We ran vdW-DF-C09 on KTaO$_3$ (Pm-3m) (-2.4% axial strain in the [001] direction) and found that its average volume per atom is 12 Å3/atom. In experiments on unstrained KTaO3 (Pm-3m), the volume is 12.69 Å³/atom (298 K, diffraction).